First-principles data

LiMnO2 (Pmmn), +0.5% biaxial strain in the (010) plane; DFT (PBEsol); cell volume per atom 9.0 Å³/atom [experimental value: unstrained LiMnO2 (Pmmn): volume = 9.23 Å³/atom (diffraction)]